Computed values

Compound	Symmetry	System	Functional	Remark	Result	measured
RbCaF3	P4/mbm	potassium replacing rubidium, 1 in 6	r2SCAN meta-GGA	-	computed max. energy gap near EF 7.491 eV; computed gap between the highest occupied and lowest unoccupied levels 7.491 eV	undoped RbCaF3 (Pm-3m): band gap 10.9 eV
SnGe8C	R3m, rhombohedral	-	PET-MAD-S 1.6 (machine-learned potential)	-	Hill shear modulus 38.15 GPa; Young's modulus E in the Hill approximation 96.23 GPa; C11 115.2 GPa; C12 42.72 GPa; C13 35.25 GPa; C33 150.3 GPa	-
YSc2Al3N6	P-3m1, trigonal	-	HSE06 hybrid DFT	-	computed max. energy gap near EF 1.029 eV; computed gap between the highest occupied and lowest unoccupied levels 1.029 eV	-
ScSbTe3	Pnma	(010) surface, 8.4 Å film	WC	-	CBM depth below vacuum 4.16 eV	-
Sr2CuO2Cl	R-3m, rhombohedral	-	r2SCAN meta-GGA	-	lattice constant a 4.012 Å; unit-cell edge length c 27.46 Å	-
YTiNO2	I2_12_12_1, orthorhombic	neutral titanium vacancy (VTi), 40-atom cell	HSE06 hybrid DFT	doubtful	computed max. energy gap near EF 1.432 eV	-
Mg2MnSe3	Imm2	(100) surface, 6.3 Å film	DFT-LDA	not the ground state	ionization energy 5.36 eV	-
(100) Ca2PtAu surface	P2_1/m, monoclinic	10.8 Å film	r2SCAN meta-GGA	-	specific surface energy 0.62 J/m2	-
Ti2Fe	I4/mmm	(101) surface, 8.4 Å film	r2SCAN+rVV10	-	specific surface energy 2.78 J/m2	-
InGa4P2As3	I-4m2	(100) surface, 6.0 Å film	DFT (PBEsol)	-	specific surface energy 0.77 J/m2	-
Ga12Al9Ge2P19	P1, triclinic	close pair	PET-OMat-S (machine-learned potential)	-	binding energy Eb of the defect pair (negative for attraction) 0.307 eV	-
TiS2I2	-	sheet	HSE06 hybrid DFT	-	lattice constant a 7.154 Å; lattice constant b 11.87 Å; z_max − z_min of the atomic positions 3.812 Å	-
Pb2SnSe2Te	P-3m1, trigonal	chlorine replacing tellurium (ClTe), 1 in 4	PET-OMAD-S (machine-learned potential)	-	substitutional energy -0.75 eV	-
ScHf4N5	C2/m	O substituting for N (site 1 of 3), 1 in 15	DFT (PBEsol)	-	substitutional energy -0.88 eV	-
(110) MgZr2Pt surface	P4mm, tetragonal	9.4 Å film	r2SCAN+SOC	-	E_vac − EF 3.84 eV	-
BaCaSn	Pnma	-	HSE06 hybrid DFT	-	computed E_gap 0.61 eV	-
CoAg2Cu2	I4/mmm, tetragonal	-	DFT (PBEsol)	-	V/N 13.3 Å^3/atom	-
Cd5S2Te3	Imm2	(100) surface, 4.4 Å film	HSE06 hybrid DFT	-	computed E_gap 2.90 eV	-
SiGe	R3	Co substituting for Si (site 3 of 4), 1 in 24	r2SCAN meta-GGA	-	lattice constant a 6.737 Å; unit-cell edge length c 19.43 Å; average of the 4 shortest interatomic distances from the doping site 2.301 Å; per-atom volume change ΔV/V0 -0.494 %	-
Co3PtNi2	-	slab model of the (100) surface, about 11 Å thick (on the ordered crystal's own axes), with Pd for the outermost Ni	DFT (PBEsol)	-	computed E_gap 0.00 eV	-
W2C (tungsten semicarbide)	-	slab model of the (11-20) surface, about 10 Å thick, with Nb for the outermost W	r2SCAN meta-GGA	-	density of states within about 0.2 eV of the Fermi energy 0.509 states/eV per atom	-
(11-20) Ti3WAl2C2 surface	P3m1, trigonal	7.5 Å film	DFT (PBEsol)	-	E_vac − EF 3.51 eV	-
(110) LiCaCoH6 surface	F-43m, cubic	9.4 Å film	LAK	-	ionization energy 5.25 eV	-
Zn2ZrGe2	Cmcm	(100) surface, 7.6 Å film	SG4	-	computed E_gap 0.00 eV	-
(100) Zr3As2 surface	Pnma, orthorhombic	10.5 Å film	r2SCAN meta-GGA	-	E_vac − EF 3.80 eV	-
CaTiO3	R-3	(10-11) surface, 17.4 Å film	DFT-LDA	-	CBM depth below vacuum 1.61 eV	-
Ti3W5	C2/m, monoclinic	neutral carbon interstitial defect (C_i), 24-atom cell	SOGGA	-	density of states within about 0.4 eV of the Fermi energy 0.844 states/eV per atom	-
MgGeP2 (magnesium germanium diphosphide)	I-42d, tetragonal	bromine replacing phosphorus (BrP), 1 in 16	HSE06 hybrid DFT	-	computed max. energy gap near EF 1.009 eV; computed gap between the highest occupied and lowest unoccupied levels 0.806 eV	undoped MgGeP2 (sphalerite, F-43m): band gap 2.0 eV
K2PbSnGeSe4	Cm, monoclinic	-	r2SCAN meta-GGA	-	mixing energy relative to K2PbSn2Se4 and K2PbGe2Se4 in the C2/m structure -3.142 meV per atom	-
ordered PbS0.75Te0.25	Cm, monoclinic	-	DFT-LDA	-	computed max. energy gap near EF 0.243 eV; computed gap between the highest occupied and lowest unoccupied levels 0.243 eV	-
Hf5Fe4Zn	P4/mmm, tetragonal	-	SG4	-	computed E_gap 0.00 eV	-
(010) CdGePAs surface	Cc, monoclinic	8.2 Å film	GLLB-SC	-	computed minimum direct band gap 1.641 eV	-